First-principles data

r²SCAN run on rhombohedral NiCuF6 (space group R-3) (remark: doubtful) finished: cell volume per atom = 10.8 A^3/atom
WC run on triclinic SrCaTi4O10 (space group P1), -2% isotropic strain within the (100) plane finished: CBM effective mass = 1.17 mₑ
GGA-PBEsol run on Cu5Ge (space group C2/m) finished: formation energy from the elements = -0.02 eV atom⁻¹
PBEsol+D3(BJ) run on orthorhombic SrLaAg2Si2 (space group Pmma) finished: electronic DOS in a window of about ±0.4 eV centered on the Fermi energy = 0.570 states/eV per atom
TM run on tetragonal Mg2BiI (space group P4/mmm) finished: cell volume per atom = 27.9 A^3/atom
LDA (VWN) run on tetragonal TaRuCo2 (space group I4/mmm), +1.6% isotropic strain within the (001) plane finished: electronic DOS in a window of about ±0.2 eV centered on the Fermi energy = 0.965 states/eV per atom, average v_F = 2.666 10⁵ m/s
GGA-PBEsol run on alpha-BiTaO4 finished: photon energy at which the absorption coefficient reaches 10 μm⁻¹ = 3.739 eV, optical reflectance for 589 nm light = 20.61 %, refractive index at a wavelength of 589 nm = 2.663, optical constant k at λ = 589 nm = 0.000, refractive index at a wavelength of 193 nm = 1.838, optical constant k at λ = 193 nm = 1.856
MACE-MPA-0 (machine-learned potential) run on triclinic TiVMn2S8 (space group P-1), P-1 configuration, 33% heteroatomic pairs (remark: doubtful: it includes the strain energy of another functional's geometry) finished: E − E(P-1 order, 67% unlike pairs) = -10.55 meV atom⁻¹
EAM (force field) run on CoPt3Fe12 (space group P4/mmm) (remark: doubtful: it relaxed to a cell whose proportions differ from the given one's by over 8%) finished: compression modulus = 225 GPa
HSE06+D3(BJ) run on C48H20I4 (space group P-1) finished: computed electronic band gap = 2.71 eV
PET-OMAD-S (machine-learned potential) run on tetragonal ScTaP2 (space group P4/mmm) finished: G_VRH = 62.36 GPa, E_Hill = 163.0 GPa, elastic constant C11 = 215.6 GPa, elastic constant C12 = 157.8 GPa, elastic constant C13 = 42.52 GPa, elastic constant C33 = 350.8 GPa
r²SCAN run on tetragonal YRh2B2C (space group I4/mmm), pressurized to 5 GPa (remark: without LO-TO splitting) finished: top zone-centre optical mode = 1306 1/cm
GGA-PBEsol run on monoclinic CaMgAl2O5 (space group Cm) finished: avg. NN distance at the Mg site (8 neighbors) = 2.381 Å
HSE run on hexagonal CoPtNi6 (space group P-6m2) (remark: doubtful: the cell isn't fully relaxed) finished: computed electronic band gap = 0.00 eV
HSE06+D3 run on rhombohedral C4F6 (space group R-3m), pressurized to 4.5 GPa finished: computed minimum direct band gap = 7.536 eV
r²SCAN run on RbAlSe2O8 (space group P-3m1), at 12 GPa finished: CBM effective mass = 0.53 mₑ
WC run on CsCl-type ThBi (remark: doubtful: it includes the strain energy of another functional's geometry) finished: energy relative to the ordered R-3m structure = -303.6 meV atom⁻¹
DFT-LDA run on tetragonal Mn5Tl2Al (space group I4/mmm) (remark: not the ground state; doubtful: it includes the strain energy of another functional's geometry) finished: formation energy from the elements = 0.45 eV atom⁻¹
r2SCAN+D3(BJ) run on As2TeSeBr2 (space group P1) (remark: doubtful: it includes the strain energy of another functional's geometry) finished: formation energy from the elements = -0.24 eV atom⁻¹
PET-OMat-S (machine-learned potential) run on tetragonal Ba2CoNaN (space group P4/mmm) finished: min. optical phonon freq. at Γ (imag. as negative) = 44.06 1/cm
PET-MAD-S 1.6+D3(BJ) (machine-learned potential) run on triclinic C11H24Cl6Ga2Te2 (space group P-1) finished: cell volume per atom = 13.1 A^3/atom
r2SCAN+D3(BJ) run on orthorhombic Y2TaN3O (space group Immm), pressurized to 5 GPa finished: cell volume per atom = 13.1 A^3/atom
GGA-PBEsol run on Pb3HgSe2Te2 (space group R-3m) (remark: doubtful: the gap is so narrow that the bands may be inverted) finished: CBM effective mass = 0.15 mₑ
GGA-PBEsol run on tetragonal VMnFeGa (space group P4222) finished: theoretical density = 8.366 g cm⁻³, mean NN distance = 2.454 Å, lattice parameter along the a axis = 5.684 Å, unit cell dimension c = 5.688 Å
LDA+U run on orthorhombic LiMgFeO3 (space group Imm2), under uniaxial strain of +0.75% in the [001] direction finished: net magnetic moment μ = 0.00 Bohr magnetons per atom
r2SCAN+D4 run on cubic NO2 (space group Im-3) finished: photon energy at which the absorption coefficient reaches 10 μm⁻¹ = 4.211 eV, optical reflectance for 589 nm light = 10.63 %, refractive index at a wavelength of 589 nm = 1.968, optical constant k at λ = 589 nm = 0.000, refractive index at a wavelength of 193 nm = 1.736, optical constant k at λ = 193 nm = 1.800
PET-OMat-S (machine-learned potential) run on tetragonal BaAgGa6 (space group P4/mmm) finished: G_VRH = 19.99 GPa, E_Hill = 52.64 GPa, elastic constant C11 = 73.07 GPa, elastic constant C12 = 32.34 GPa, elastic constant C13 = 33.17 GPa, elastic constant C33 = 88.80 GPa
r²SCAN run on monoclinic InB3NP3 (space group Pm), pressurized to 3 GPa finished: optical reflectance for 589 nm light = 32.94 %, refractive index at a wavelength of 193 nm = 1.628, optical constant k at λ = 193 nm = 2.099
r²SCAN run on orthorhombic CdSnP2 (space group Pmn21) finished: cell volume per atom = 25.8 A^3/atom
r²SCAN run on Al5InNP3As2 (space group Pm) finished: theoretical density = 3.486 g cm⁻³, mean NN distance = 2.254 Å, lattice parameter along the a axis = 6.634 Å, unit-cell parameter b = 3.827 Å, unit cell dimension c = 9.504 Å, lattice parameter β (conventional cell) = 90.39 deg
HSE12 run on monoclinic C5FeS5 (space group C2/c), pressurized to 4 GPa finished: computed electronic band gap = 2.43 eV
SevenNet-0 (machine-learned potential) run on cubic CaH2 (space group Fm-3m), Pbcn starting configuration finished: cell volume per atom = 13.2 A^3/atom [observed: CaH2 (Pnma): volume = 12.23 Å³/atom (293 K, diffraction)]